Simulation summary

Ta2TiSi2 in #127 was studied in PET-MAD-S 1.6 (machine-learned potential), where its volume equals 15.3 Å³/atom.
Experiment gives RhSn (P213) a volume of 16.90 Å³/atom (diffraction). Within BEEF-vdW, RhSn in P63/mmc is found to have a volume of 19.9 Å³/atom.
Within r2SCAN+SOC, Ru2RhNiAl4 in Pmm2 (-3% uniaxial strain along [100]) is found to have a volume of 12.7 Å³/atom.
SnZn4Se5 in #139 was studied in MACE-MPA-0 (machine-learned potential), where its volume equals 21.0 Å³/atom.